First-principles data

Q: What does r2SCAN give for La₂Hf₂O₅Se₂ (I4/mmm, tetragonal) (at 4 GPa)?
A: The atomic volume is 17.9 Å3/atom.

Q: What does AM05 give for ilmenite-type LiNbO₃?
A: The atomic volume is 11.4 Å3/atom.
In experiments on it, the volume is 11.26 Å³/atom (diffraction).

Task: estimate the PET-OMat-S (machine-learned potential) result for GdTaO₄ (P2/c, monoclinic).
Answer: atomic volume 13.0 Å3/atom
When it is measured, the volume is 12.61 Å³/atom (diffraction).

Task: estimate the PET-OMAD-S (machine-learned potential) result for Ti₄VCN₄ (Immm, orthorhombic) (-1.5% biaxial strain in the (001) plane).
Answer: atomic volume 9.0 Å3/atom